formula, space group, case, lab value, functional, remark, result
MnIr8, I4/mmm, -, -, MACE-MPA-0 (machine-learned potential), -, incompressibility 354 GPa
Hg4SnPb3S4, P3m1, -, -, DFT-HSE06, doubtful: it relaxed to a cell whose proportions differ from the given one's by over 8%, electron effective mass m* 0.26 m_0
Mn3Pt, Pm-3m, -, "ordered moment = 3 μB (for Mn, give or take 0.3, at 77 K, by neutron diffraction, on a powder)", optB86b-vdW, -, DOS near EF (about ±0.2 eV) 1.255 states/eV per atom; Fermi-surface average of vF 3.487 10⁵ m/s; spin polarization near the Fermi level 15.55 %; max. atomic spin moment ms 0.551 Bohr magnetons
Hg2Mg3S2Te3, Imm2, -, -, DFT-r2SCAN, -, electron effective mass m* 0.13 m_0
LiRuF6, P312, +3% biaxial strain in the (11-20) plane, -, DFT-HSE06, without LO-TO splitting, highest-frequency Γ mode without LO–TO splitting 669 cm⁻¹
Mo2IrNi, Pmmm, -, -, DFT (LDA), -, enthalpy of formation -0.2 eV atom⁻¹
Na5BiF8, C2/m, -, -, DFT-HSE06, -, calculated smallest direct gap 6.437 eV
silver aluminum oxide, P6_3/mmc, +3.38% shear strain between [11-20] and [0001], -, DFT-PBEsol, -, calculated smallest direct gap 2.596 eV
CaNiPd, Imma, -, -, MS-PBEl, doubtful: it includes the strain energy of another functional's geometry, enthalpy of formation -0.4 eV atom⁻¹
LaPdAs, Cmcm, -, -, TPSS, doubtful: it includes the strain energy of another functional's geometry, enthalpy of formation -1.2 eV atom⁻¹
WNbGeSi3, P4/mmm, -, -, PET-OMAD-S (machine-learned potential), -, elastic modulus C44 145.2 GPa; Poisson's ratio (Voigt–Reuss–Hill average) 0.207; polycrystalline longitudinal sound velocity 6.490 km s⁻¹; S-wave velocity of the polycrystalline material 3.946 km s⁻¹; Debye temperature from elastic constants 535.5 K
Mg4ClF7, Pm, -, -, PET-MAD-S 1.6 (machine-learned potential), -, enthalpy of formation -3.5 eV atom⁻¹
LaNi4In, F-43m, -, -, DFT-r2SCAN, -, calculated VBM–CBM gap 0.0 eV
Sr2NiCuSb2, P-6m2, +1.2% biaxial strain in the (0001) plane, -, r2SCAN+rVV10, -, mean atomic volume 26 Å³ per atom
Ba3SrAu2O4Cl2, Cm, -, -, DFT-PBEsol, without LO-TO splitting, highest-frequency Γ mode without LO–TO splitting 592 cm⁻¹
Sc3Zr, Pm-3m, -, -, DFT-r2SCAN, doubtful, Fermi-surface average of vF 1.860 10⁵ m/s